Simulation summary

MACE-MPA-0 (machine-learned potential) run on MgPt4PdSb [P4/mmm, No. 123], -0.75% biaxial strain parallel to (001) finished: mean atomic volume = 17.1 Å3/atom
PET-OMat-S (machine-learned potential) run on Sr2Bi2S7 [Imma, No. 74], external pressure of 4 GPa finished: mean atomic volume = 25.1 Å3/atom
MACE-MPA-0 (machine-learned potential) run on Ba5Sb2OSe [P4/mmm, No. 123] finished: mean atomic volume = 38.0 Å3/atom
DFT (PBEsol) run on Ba2Sr2Se3Te [I4/mmm], at 2 GPa finished: mean atomic volume = 33.0 Å3/atom
r2SCAN meta-GGA run on YCoGa5 [P4/mmm] finished: mean atomic volume = 16.9 Å3/atom
MACE-MPA-0 (machine-learned potential) run on Cr2TaMoC4 [P2/m, No. 10] finished: mean atomic volume = 9.5 Å3/atom
WC run on Nb2Co [P-3m1, No. 164] finished: mean atomic volume = 15.1 Å3/atom
DFT (PBEsol) run on Ta8Nb3 [C2/m, No. 12], -1% biaxial strain parallel to (001) finished: mean atomic volume = 17.5 Å3/atom
r2SCAN+D3(BJ)-ATM run on MgRuIn [Amm2, No. 38] finished: mean atomic volume = 16.8 Å3/atom
r2SCAN+rVV10 run on C5FeO5 [C2/c] finished: mean atomic volume = 14.7 Å3/atom; vs expt.: volume = 16.01 Å³/atom (diffraction)
HSE06+D3 run on C11H8BrN3O [P-1, No. 2], external pressure of 4 GPa finished: mean atomic volume = 9.0 Å3/atom; vs expt.: C11H8BrN3O (P-1) at ambient pressure: volume = 11.07 Å³/atom (298 K, diffraction)
PET-OMat-S (machine-learned potential) run on β-Mn2V2O7 [C2/m], -1.6% biaxial strain in the (001) plane finished: mean atomic volume = 13.1 Å3/atom; vs expt.: unstrained Mn2V2O7 (C2/m): volume = 12.85 Å³/atom (diffraction)
revTPSS run on Hf4BO3 [Pm-3m] finished: mean atomic volume = 12.0 Å3/atom
GFN1-xTB (tight binding) run on GaInB6N8 [Pmm2], at 1 GPa (remark: doubtful: it relaxed to a cell whose proportions differ from the given one's by over 8%) finished: mean atomic volume = 11.7 Å3/atom
DFT (PBEsol) run on YScTl2Se4 [P-1], P2/m order finished: mean atomic volume = 26.3 Å3/atom
r2SCAN meta-GGA run on IrGe [Pnma, No. 62] finished: mean atomic volume = 15.7 Å3/atom; vs expt.: volume = 15.37 Å³/atom (diffraction)
DFT (PBEsol) run on Na2MnSnO4 [P2/m, No. 10], magnetic moments reversed on every other (010) plane finished: mean atomic volume = 11.9 Å3/atom
GAM run on Heusler NbCo2Al [Fm-3m], at 8 GPa finished: mean atomic volume = 12.7 Å3/atom
DFT (PBEsol) run on Co3Pt4Cu5 [P3m1, No. 156], -0.75% axial strain in the [11-20] direction finished: mean atomic volume = 12.6 Å3/atom
DFT (PBEsol) run on Mg2ZnSn3O6 [Cm, No. 8] finished: mean atomic volume = 16.6 Å3/atom
r2SCAN meta-GGA run on ZrMn3Pd12 [P4/mmm, No. 123] finished: mean atomic volume = 15.2 Å3/atom
MACE-MPA-0 (machine-learned potential) run on SrTi2HfO6 [P4/mmm] finished: mean atomic volume = 11.8 Å3/atom
PET-MAD-S 1.6 (machine-learned potential) run on In3TeSeS2 [P-1, No. 2], P-1 ordering, 60% unlike pairs finished: mean atomic volume = 25.5 Å3/atom
DFT (PBEsol) run on GaVO4 [C2/m] finished: mean atomic volume = 11.3 Å3/atom
DFT (PBEsol) run on Ag7In [Pmmm] finished: mean atomic volume = 17.3 Å3/atom
r2SCAN meta-GGA run on Pd5Cu4 [I4/mmm, No. 139], -2% biaxial strain parallel to (100) finished: mean atomic volume = 13.3 Å3/atom
r2SCAN+D3(BJ) run on AlGaTe2 [Cm], -1.5% biaxial strain in the (001) plane finished: mean atomic volume = 30.2 Å3/atom
optB88-vdW run on KS [P-62m, No. 189] finished: mean atomic volume = 30.3 Å3/atom
SevenNet-l3i5 (machine-learned potential) run on NbCr5 [Cmmm] finished: mean atomic volume = 12.8 Å3/atom
r2SCAN+rVV10 run on Nb2CoCu [I4/mmm, No. 139] finished: mean atomic volume = 14.3 Å3/atom
rVV10 run on C2H6Cd [P2_1/c, No. 14], external pressure of 4 GPa finished: mean atomic volume = 8.4 Å3/atom; vs expt.: C2H6Cd (P21/c) at ambient pressure: volume = 11.16 Å³/atom (150 K, diffraction)
r2SCAN meta-GGA run on ordered Ta0.5Nb0.5ZrTi2As2 [Amm2, No. 38] finished: mean atomic volume = 16.9 Å3/atom